First-principles data

wurtzite GaN in P63mc, +1% biaxial strain in the (0001) plane, other dimensions held
functional: PBEsol+D3(BJ)
E_strain: 3.201 meV per atom
average in-plane stress (tensile positive): 4.492 GPa

Zn₃CdS₂Se₂ in P3m1, trigonal
functional: GW (G0W0@PBE)
computed band gap: 1.51 eV

romarchite (SnO), biaxially strained by +3.6% in the (001) plane
functional: PBE+D3(BJ)
cell length a: 3.976 Å
c-axis lattice parameter: 4.617 Å
mass density: 6.130 g cm⁻³
mean nearest-neighbor separation: 2.278 Å
shortest Sn–X distance (X in the first shell): 2.278 Å
distance from tin to the furthest atom in its first coordination sphere: 2.278 Å
measured: unstrained SnO (romarchite, P4/nmm): a = 3.79, c = 4.83 Å; unstrained SnO (tetragonal, P4/nmm): density 6.446 g/cm³ (273 K)

CuAu-ordered Ga2AsSb in P-4m2
functional: PBE+D3
formation energy per atom: -0.24 eV atom⁻¹

Cd₄CaSrSb₄ in P3̄m1, trigonal, biaxially strained by +0.5% in the (0001) plane
functional: DFT-PBEsol
DOS at EF: 0.016 states/eV per atom
E_strain: 0.307 meV per atom
average in-plane stress (tensile positive): 0.450 GPa

NiRu₃ in Cmc2₁, orthorhombic, uniaxial strain ε = -3% along [001]
functional: PET-OMat-S (machine-learned potential)
E_strain: 14.01 meV per atom
uniaxial stress (tension positive): -11.66 GPa

ZrSi₃C₄ in P3m1, trigonal
functional: PET-OMAD-S (machine-learned potential)
formation energy per atom: -0.11 eV atom⁻¹

Pb2HfTiO6 in P4mm
functional: DFT-PBE
mh* (harmonic average over directions): 0.560 mₑ

Ti₂ZrHf₂N₅ in Cm, monoclinic, biaxially strained by -1.2% in the (010) plane
functional: rev-vdW-DF2
electronic density of states near the Fermi level (within about 0.2 eV): 0.391 states/eV per atom

CSi₅N₈ in I4̄, tetragonal, uniaxial strain ε = -0.5% along [001]
functional: DFT (LDA)
electron effective mass m*: 0.55 mₑ

AgLiTa2S6 in Cmmm, at 6 GPa
functional: DFT-PBEsol
computed band gap: 0.00 eV

SnCuMg in F4̄3m, cubic
functional: DFT (LDA)
electronic density of states near the Fermi level (within about 0.2 eV): 0.329 states/eV per atom
average Fermi velocity: 10.20 10⁵ m/s

Cu₃S₂Se in P6̄m2, hexagonal
functional: r2SCAN+D3(BJ)
electronic density of states near the Fermi level (within about 0.4 eV): 0.297 states/eV per atom

phase III KNO₃, uniaxial strain ε = +2% along [11̄00]
functional: HSE06@PBE
computed band gap: 5.09 eV

Rb2MnF4 in I4/mmm, -0.75% biaxial strain in the (001) plane
functional: PET-OMat-S (machine-learned potential)
E_strain: 0.493 meV per atom
average in-plane stress (tensile positive): -0.574 GPa

ZnMgGe₂O₆ in R3, rhombohedral
functional: DFT-PBE
electron effective mass m*: 0.27 mₑ

In₂NiCo₃ in Amm2, orthorhombic
functional: DFT-PBEsol
volume per atom: 13.4 A^3/atom

TaVCN in P3m1, +4.5% biaxial strain in the (10-10) plane, other dimensions held
functional: PET-OMat-S (machine-learned potential)
E_strain: 91.50 meV per atom
average in-plane stress (tensile positive): 29.14 GPa

PtIr2NiSi4 in Pm
functional: PET-OMat-S (machine-learned potential)
minimum optical phonon frequency ω_min at the Γ point (imaginary modes negative): 74.76 cm^-1

ZrSrO₃ in Pm3̄m, cubic, in the unit cell of SrTiO₃
functional: DFT-PBE
computed band gap: 3.59 eV

ordered Hg₀.₅Zn₀.₅S in P3m1, trigonal
functional: DFT-PBE
remark: without LO-TO splitting
ω_max(Γ): 307 cm^-1

Al₂ZnSe₄ in C2, monoclinic
functional: DFT-PBE
cell length a: 7.962 Å
unit-cell edge length b: 10.98 Å
c-axis lattice parameter: 5.630 Å
mass density: 4.153 g cm⁻³
mean nearest-neighbor separation: 2.435 Å
measured: Al2ZnSe4 (chalcopyrite type, I-4): density 4.37 g/cm³

Mn₃S₄ in Fd3̄m, cubic
functional: DFT-PBE
remark: not the ground state
magnetic moment: 1.72 μ_B/atom

KCa4AsO3 in P-6m2, -3% biaxial strain in the (10-10) plane
functional: DFT-PBE
c-axis lattice parameter: 4.484 Å
mass density: 2.522 g cm⁻³
mean nearest-neighbor separation: 2.358 Å
shortest As–X distance (X in the first shell): 2.979 Å
distance from arsenic to the furthest atom in its first coordination sphere: 2.984 Å
strain component in the direction normal to (101̄0): 2.223 %

Sn₂SiGeO₈ in Cmmm, orthorhombic, pressurized to 2 GPa
functional: DFT (LDA)
mh* (harmonic average over directions): 1.385 mₑ

AlScIn₂O₆ in P4/mmm, tetragonal
functional: DFT-PBE
formation energy per atom: -1.78 eV atom⁻¹

InFe₂Tm in Fm3̄m, cubic
functional: DFT-PBEsol
magnetic moment: 1.39 μ_B/atom

NbZr₃O₈ in R3̄m, rhombohedral
functional: DFT-PBEsol
volume per atom: 10.7 A^3/atom

ordered HgSe₀.₈Te₀.₂ in I4̄m2, tetragonal, uniaxial strain ε = +1% along [001]
functional: Stillinger-Weber (force field)
minimum optical phonon frequency ω_min at the Γ point (imaginary modes negative): 32.90 cm^-1

α-Fe, relaxed from Fmmm
functional: DFT-PBEsol
maximum atom-resolved spin moment: 2.120 Bohr magnetons
total energy with respect to the body-centered cubic phase: -0.54 meV per atom
measured: ordered moment 2.2 μB (for Fe, neutron scattering)

HfPtS4 in P2/m, +1.5% biaxial strain in the (100) plane
functional: MS2
mh* (harmonic average over directions): 0.760 mₑ

MoW₂O₉ in Cmmm, orthorhombic
functional: PBE0@PBE
computed Eg (direct): 3.159 eV